Simulation summary

- HfZrSi2O8 (#119), pressure: 3 GPa: DFT (PBEsol) a-axis length 6.566 Å, unit-cell edge length c 5.954 Å, ρ_calc 5.873 g/cm^3, mean nearest-neighbour distance 1.706 Å, shortest O–X distance (X in the first shell) 1.625 Å, longest O bond length in the first coordination shell 1.625 Å
- NaI (Fm-3m), -0.5% biaxial strain in the (111) plane: DFT (PBEsol) a-axis length 6.394 Å, ρ_calc 3.809 g/cm^3, mean nearest-neighbour distance 3.197 Å, shortest I–X distance (X in the first shell) 3.197 Å, longest I bond length in the first coordination shell 3.197 Å, lattice strain Δd/d0 of the (111) planes 0.477 %; vs experiment: NaI (Fm-3m): density = 3.67 g/cm³ (undoped); unstrained NaI (Fm-3m): a = 6.46 Å (300 K)
- ordered Hf0.5Ti0.5O2 (#14): SevenNet-l3i5 (machine-learned potential) formation energy per atom -3.26 eV atom⁻¹; vs experiment: Hf0.5Ti0.5O2 (orthorhombic alpha-PbO2 type, disordered, Pbcn): formation enthalpy = -3.513 eV/atom (powder, 298 K, oxide-melt solution calorimetry with tabulated oxide enthalpies)
- ordered SnS0.5Se1.5 (#156), same cell size and shape as Mo2SSe3: PBE+D3(BJ) mean nearest-neighbour distance 2.694 Å, mean distance between the tin site and the 6 closest atoms 2.786 Å
- cubic perovskite PbSnO3 (#221), ε_[001] = +1%, uniaxial: DFT (PBEsol) strain energy per atom 0.905 meV atom⁻¹, σ_uniaxial (tensile > 0) 2.333 GPa
- tetragonal BaTiO3 (P4mm), -0.75% biaxial strain in the (001) plane: GW (G₀W₀@PBE) calculated minimum direct energy gap 4.021 eV; vs experiment: unstrained BaTiO3 (P4mm): smallest direct gap = 3.05 eV (298 K, optical absorption)
- cotunnite HfO2 (#62), pressure: 1.5 GPa: PET-OMAD-S (machine-learned potential) cell volume per atom 9.7 A^3/atom; vs experiment: HfO2 (P21/c) at ambient pressure: volume = 11.53 Å³/atom (diffraction)
- MgS (#186): DFT (PBEsol) softest optical mode frequency at q = 0 (negative if unstable) 33.88 cm^-1, direction-averaged optical dielectric constant 4.143, directionally averaged long-wavelength refractive index 2.035, optical anisotropy Δn (ne − no) 0.007; vs experiment: MgS (halite structure, Fm-3m): refractive index = 2.27 (at 589 nm); MgS (rock salt, Fm-3m): electronic permittivity = 5.1
- LiScCu2O4 (#123): r2SCAN meta-GGA DOS within ~0.2 eV of EF 0.194 states/eV per atom
- In6GaAlN8 (#156), ε_[0001] = -1.5%, uniaxial: DFT (PBEsol) directional harmonic mean hole mass ⟨1/mh*⟩⁻¹ 0.159 mₑ, strain energy per atom 2.187 meV atom⁻¹, σ_uniaxial (tensile > 0) -3.131 GPa
- GeSiN2O (#8), ε_[010] = +3%, uniaxial: HSE06@PBE calculated minimum direct energy gap 4.555 eV
- LuInTa2O8 (P2), +3% biaxial strain in the (001) plane, other dimensions held: DFT-LDA (remark: doubtful) directional harmonic mean hole mass ⟨1/mh*⟩⁻¹ 1.658 mₑ
- ordered Ge0.5Sn0.5O (#129): rev-vdW-DF2 ρ_calc 5.780 g/cm^3, mean nearest-neighbour distance 2.165 Å, a-axis length 3.730 Å, unit-cell edge length c 9.225 Å, mean distance between the germanium site and the 4 closest atoms 2.111 Å
- wurtzite AlSb (P63mc): HSE03 calculated bandgap 1.42 eV; vs experiment: AlSb (sphalerite, F-43m): band gap = 1.6 eV (298 K)
- Al3NAs2 (#119): DFT (PBEsol) calculated bandgap 0.22 eV
- TaW (#65), ε_[010] = +3%, uniaxial: DFT (PBE) longest W bond length in the first coordination shell 2.871 Å, ⟨ε⊥⟩ -0.918 %
- KCuH2O2 (Pm): DFT (PBEsol) effective mass of electrons 0.62 mₑ
- InAl2As3 (#156), uniaxial [0001] strain of +2.4%, laterally clamped: GFN1-xTB (tight binding) (remark: without LO-TO splitting) highest phonon wavenumber at q = 0 (without LO–TO splitting) 337 cm^-1
- rock-salt LaSe (Fm-3m): DFT (PBEsol) DOS within ~0.2 eV of EF 0.587 states/eV per atom, mean magnitude of the group velocity on the Fermi surface 6.970 10⁵ m/s
- Janus SnSSe (#156): GW (G₀W₀@PBE) calculated minimum direct energy gap 1.806 eV
- C2Si3 (#166): DFT (PBEsol) DOS within ~0.2 eV of EF 0.231 states/eV per atom
- Cu2GaTlS4 (#82): DFT (PBE) cell volume per atom 21.1 A^3/atom
- Ga4C (R-3m), -1% biaxial strain in the (0001) plane: MACE-MPA-0 (machine-learned potential) cell volume per atom 19.2 A^3/atom
- Ag2NiGeO4 (Pmm2), +2% biaxial strain in the (001) plane, other dimensions held: DFT (PBEsol) magnetization M 0.06 μB/atom